First-principles data

## lautite (CuAsS), (100) facet, 22.3 Å thick film
LDA results
theoretical band gap: 0.00 eV

## SnPb3TeSSe2, sheet
HSE06@PBE results
theoretical band gap: 1.50 eV

## wurtzite CdSe (P63mc), (10-10) facet, 7.6 Å thick film
HSE06+D3(BJ) results
theoretical band gap: 2.19 eV
expt.: bulk CdSe (P63mc): band gap = 1.7 eV (300 K)

## Hf2SiGeO8 (Immm)
mBJ results
theoretical band gap: 3.25 eV

## YAlO3 (Imma)
GGA-PBEsol results
theoretical band gap: 4.37 eV

## SiP (C2/m), 2D form, layer count 3
HSE06@PBE results
theoretical band gap: 1.76 eV
expt.: bulk SiP (Cmc21): band gap = 1.71 eV

## InSb-I
r²SCAN results
remark: doubtful: the gap is so narrow that the bands may be crossed or inverted
theoretical band gap: 0.12 eV
expt.: band gap = 0.18 eV (sphalerite, at Γ)

## monoclinic HfO2 (P21/c)
HSE06@PBE results
theoretical band gap: 5.89 eV
expt.: band gap = 6.0 eV (monoclinic, approximate)

## Cd2ZnS2Se (I-4m2), (100) surface, 6.1 Å film
HSE06@PBE results
theoretical band gap: 2.41 eV

## GaAl2P2As (Imm2), (010) surface, 7.8 Å film
r2SCAN+D3(BJ) results
theoretical band gap: 1.50 eV

## GaBSb2 (R3m), (11-20) surface, 4.0 Å film
WC results
theoretical band gap: 0.99 eV

## LiSbO2 (P4mm)
LDA results
theoretical band gap: 1.35 eV

## TiCoCuAl (P4mm)
GGA-PBE results
theoretical band gap: 0.00 eV

## TiMo2 (Fmmm), (010) facet, 11.4 Å thick film
GGA-PBEsol results
theoretical band gap: 0.00 eV

## wurtzite CdO
HSEsol results
theoretical band gap: 1.01 eV
expt.: CdO (Fm-3m): optical gap = 2.5 eV

## PtSTe (P63mc), sheet, 3 layers
LDA results
theoretical band gap: 0.00 eV

## Li4AlTaO6 (Amm2), (010) facet, 5.2 Å thick film
HSE06@PBE results
theoretical band gap: 5.17 eV

## NiAs-type VP (P63/mmc), (10-10) facet, 8.0 Å thick film
rVV10 results
theoretical band gap: 0.00 eV

## α-GeSe (Pnma), sheet, 1 layer
HSE06@PBE results
theoretical band gap: 1.62 eV
expt.: GeSe (Pnma): band gap = 1.26 eV (nanostructure, 4 layers, diffuse reflectance)

## InGaO3 (R3c), (11-20) facet, 10.5 Å thick film
HSE06@PBE results
theoretical band gap: 2.94 eV
expt.: bulk InGaO3 (β-Ga2O3 type, C2/m): band gap = 3.3 eV (approximate)

## TiNb2MoN4 (P-6m2), (11-20) facet, 7.3 Å thick film
GGA-PBE results
theoretical band gap: 0.00 eV

## Ba2Ca5 (C2/m)
LDA results
theoretical band gap: 0.00 eV

## In2AsSb (P3m1)
PBEsol+D3(BJ) results
theoretical band gap: 0.00 eV
expt.: InAs0.50Sb0.50 (alloy, zinc blende, F-43m): band gap = 0.11 eV (film, 5 K, magneto-infrared transmission)

## MgZnAl4O8 (F-43m)
mBJ results
theoretical band gap: 6.23 eV